Computed values

With r2SCAN+rVV10, we obtain for GdSbBr6 (C2, #5) (remark: the magnetic order is undecided) a magnetic moment of 0.9 μB per atom.
Calculations on Cu2SnTeSe2 (Imm2, #44) with r²SCAN yield a volume of 25 Å³ per atom.
With DD-RSH-CAM with spin-orbit coupling, we obtain for Ba2TaN3 (C2/c, #15) a calculated band gap of 3.4 eV.
With r2SCANh, we obtain for Y27SiN26 (Fm-3m, #225) (remark: the magnetic order is undecided) a largest atomic moment of 0.19 μB and a magnetisation of 0.01 T.
Calculations on SrGa2Al2 (I4/mmm, #139) with r²SCAN yield a density of 4.46 g/cm³, an energy above competing phases of -33 meV/atom, a cohesive energy of 3.37 eV/atom and a states at Fermi level of 0.27 per eV per atom.
Calculations on barium metatantalate (P-31m, #162) with r²SCAN yield a magnetic moment of 0.0 μB per atom.
With derived from HSE06, and from the study of a defect (r2SCAN, against HSE06's band edges), we obtain for an aluminum-on-titanium substitution (Al_Ti) in bismuth tetratitanate (C2/c, #15) a distance of the dopant's acceptor level from the nearer band edge of 0.84 eV.
Calculations on BaAg2GeS4 (I222, #23) (without spin polarization) with r2SCAN+rVV10 yield a volume of 23 Å³ per atom. Measurements on BaAg2GeS4 (I-42m) find a volume of 23.36 Å³/atom (diffraction).
With r2SCAN+rVV10, we obtain for Ho2CuSb4 (P-4m2) a shear modulus of 39 GPa and a Young's modulus of 101 GPa.
Calculations on K2AsP2 (Fmmm) with r²SCAN yield a distance from the electrons' edge to the other spin's of 0.00 eV, an electrons' distance to the next band at their edge of 0.41 eV, a holes' least distance to the next band, among the states near their edge of 0.90 eV, a hole mass in the lightest direction of 0.47 mₑ, a hole mass in the heaviest direction of 2.19 mₑ and a distance from the holes' edge to the other spin's of 0.00 eV.
Calculations on BaCdO2 (Pnma, #62) with r²SCAN yield a magnetic moment of 0.0 μB per atom.
Calculations on a (112)-oriented TaNi3Pt4 surface (I4/mmm, #139) with r²SCAN yield a work function of 4.9 eV.